Computed values

Task: estimate the r2SCAN result for tetragonal MgCaGe2P4 in I-4 (remark: without LO-TO splitting).
Answer: ω_max(Γ) 398 cm⁻¹

Task: estimate the PET-OMat-S (machine-learned potential) result for tetragonal WRh4Al3 in P4/mmm.
Answer: incompressibility 216 GPa

Q: What does PET-OMAD-S (machine-learned potential) give for rhombohedral InGa3AsBi3 in R3m?
A: The incompressibility is 41 GPa.

Task: estimate the SevenNet-0 (machine-learned potential) result for cubic NiIn2 in Fm-3m.
Answer: Voigt–Reuss–Hill shear modulus 19.32 GPa, VRH-averaged elastic modulus E 53.34 GPa, elastic stiffness c11 105.4 GPa, elastic stiffness c12 58.91 GPa, elastic stiffness c44 17.07 GPa and Hill-averaged Poisson ratio 0.381

Task: estimate the PBEsol result for orthorhombic PbSi3CGe3 in Pmm2.
Answer: incompressibility 81 GPa

Task: estimate the PBEsol result for rhombohedral Zr2VRe in R-3m.
Answer: volume 17.7 Å³ per atom

Q: What does PBEsol give for cubic YbPdAg4 in F-43m (constrained to the YbPdCu4 lattice) (remark: doubtful)?
A: The near-Fermi-level density of states (DOS, window half-width ≈ 0.2 eV) is 0.717 states/eV per atom.

Q: What does HSE06 give for cubic NiZrF6 in Fm-3m (biaxially strained by +1.5% in the (001) plane)?
A: The ρ_calc is 3.312 g/cc, the mean distance to the closest neighbouring atom is 2.006 Å, the shortest Zr–neighbor distance in the first coordination shell is 2.006 Å, the first-shell Zr bond distance (max.) is 2.020 Å and the strain along the (001) plane normal is -0.411 %.

Q: What does r²SCAN-L give for tetragonal HfVGa in P4/nmm (remark: doubtful: it includes the strain energy of another functional's geometry)?
A: The formation energy is -0.37 eV/atom.

Task: estimate the HSE06 result for Mg5SSeTe3 in R3m.
Answer: calculated energy gap 2.53 eV

Task: estimate the r2SCAN result for orthorhombic PbCu2O3 in Cmmm.
Answer: ρ_calc 7.748 g/cc, mean distance to the closest neighbouring atom 2.021 Å, a 3.911 Å, lattice parameter b 11.58 Å, cell parameter along the c axis 3.617 Å and average distance from the Pb site to its 8 nearest neighbors 2.680 Å

Q: What does PBEsol give for rock-salt CaTe?
A: The a is 6.292 Å, the ρ_calc is 4.471 g/cc, the mean distance to the closest neighbouring atom is 3.146 Å and the mean separation ⟨d⟩ between calcium and its 6 closest neighbors is 3.146 Å.
Experimentally, it has a = 6.34 Å (rock-salt, 298 K) and a density of 4.33 g/cm³ (B1).

Task: estimate the PBEsol result for hexagonal TiAlGe in P-62m.
Answer: transverse acoustic velocity vT in polycrystalline form 2.307 km s⁻¹ and Debye temperature from elastic constants 311.3 K

Task: estimate the PBEsol result for MgBi2HfO6 in R3 (+3% shear strain between [11-20] and [0001]) (remark: without LO-TO splitting).
Answer: ω_max(Γ) 677 cm⁻¹

Q: What does LDA give for tetragonal GeS2 in I-42d (+3% biaxial strain in (001), no Poisson relaxation) (remark: doubtful: it relaxed to a cell whose proportions differ from the given one's by over 8%; without LO-TO splitting)?
A: The ω_max(Γ) is 394 cm⁻¹.

Q: What does LDA give for S in Cmcm (remark: doubtful: it relaxed to a cell whose proportions differ from the given one's by over 8%)?
A: The volume is 20.7 Å³ per atom.
In the lab, S (Fddd) shows a volume of 25.76 Å³/atom (298 K, diffraction).

Q: What does PBEsol give for tetragonal NaGaSiO4 in I-4 (remark: doubtful)?
A: The directional harmonic mean hole mass ⟨1/mh*⟩⁻¹ is 2.971 m_0.

Q: What does rVV10 give for monoclinic Y4O4I3Br in Cm?
A: The average electron effective mass is 1.21 m_0.

Task: estimate the LDA result for cubic Sr6SnSiNF in F-43m.
Answer: volume 25.7 Å³ per atom

Task: estimate the PET-OMat-S (machine-learned potential) result for hexagonal Ca4N2ClI in P-6m2 (-3% [11-20] uniaxial strain).
Answer: energy relative to the unstrained structure 6.763 meV per atom and applied uniaxial stress (σ > 0 for tension) -3.457 GPa

Q: What does LDA give for BeMgCd2Te4 in P-42m (remark: doubtful: it includes the strain energy of another functional's geometry)?
A: The formation energy is -0.43 eV/atom.

Task: estimate the DD-RSH-CAM result for CsIrTe2 in R-3m.
Answer: calculated energy gap 1.57 eV

Q: What does LDA give for cubic Rb2HgTe in Fm-3m?
A: The average electron effective mass is 0.36 m_0.

Q: What does PBEsol give for TiNiIrSn in I-4m2 (on the lattice of TiIrRhSn)?
A: The net magnetic moment μ is 0.23 Bohr magnetons per atom.

Task: estimate the LDA result for rhombohedral W3Mo in R-3m.
Answer: near-Fermi-level density of states (DOS, window half-width ≈ 0.4 eV) 0.546 states/eV per atom

Task: estimate the HSE06 result for orthorhombic BiMoN3 in Cmcm (biaxially strained by -2% in the (001) plane).
Answer: lowest Γ-point phonon frequency excluding acoustic modes (imaginary reported as negative) -45.07 cm⁻¹

Q: What does PBEsol give for orthorhombic TiNb2WN4 in Pmm2 (remark: without LO-TO splitting)?
A: The ω_max(Γ) is 680 cm⁻¹.

Task: estimate the PBEsol result for trigonal Pb3Ge2Sn in P3m1.
Answer: near-Fermi-level density of states (DOS, window half-width ≈ 0.4 eV) 0.417 states/eV per atom

Task: estimate the LDA result for tetragonal RbMgSb in P4/nmm.
Answer: average electron effective mass 0.25 m_0

Task: estimate the HSE06 result for orthorhombic BaCu2HfS4 in I222 (-2.4% [100] uniaxial strain).
Answer: calculated energy gap 2.41 eV

Q: What does PBEsol+DMFT give for tetragonal TiNbMoAl5 in P4/mmm?
A: The max. long-lived d moment (PM state) is 0.193 μ_B, the highest instantaneous on-site magnetic moment of the d electrons is 1.728 μ_B and the mass enhancement factor is 1.134.

Q: What does PBEsol give for cubic Hf3TiN in Pm-3m (remark: without LO-TO splitting)?
A: The ω_max(Γ) is 548 cm⁻¹.